First-principles data

compound; space group; case; method; remark; result; experiment
wurtzite AlN; P63mc; +0.5% biaxial strain in the (0001) plane; GGA-PBE; -; "strain energy 0.750 meV per atom; average in-plane stress (σxx + σyy)/2 (tensile > 0) 2.186 GPa"; -
Ca2TiRuO6; P4/mmm; -; r2SCAN+rVV10; -; net magnetization 0.20 μB per atom; -
antifluorite lithium selenide; -; +1.5% biaxial strain parallel to (110), zero out-of-plane strain; GGA-PBE; -; "strain energy 1.843 meV per atom; average in-plane stress (σxx + σyy)/2 (tensile > 0) 1.195 GPa"; -
WMo; Cmmm; -; GGA-PBEsol; -; volume 15.5 Å³ per atom; -
NiAuSn8; C222; +4.5% uniaxial strain along [001]; r2SCAN meta-GGA; -; electronic DOS in a window of about ±0.2 eV centered on the Fermi energy 0.405 states/eV per atom; -
WMoO6; Imma; +1% biaxial strain in the (100) plane, other dimensions held; PBE0@PBE; -; calculated band-gap energy 2.37 eV; -
PtNi7Si4; P-3m1; at 5 GPa; GGA-PBE; -; "lattice parameter along the a axis 3.909 Å; c lattice constant 10.16 Å; D_calc 8.868 g/cc; nearest-neighbor distance averaged over all atoms 2.337 Å; ⟨dNN⟩ (Pt site, 14-fold coordination) 2.661 Å"; -
LiNbO3-type GaFeO3; R3c; -; SCAN; not the ground state; highest spin magnetic moment among all atomic sites 4.156 μ_B; GaFeO3 (Pna21): ordered moment = 4.5 μB (for Fe, Fe2 site)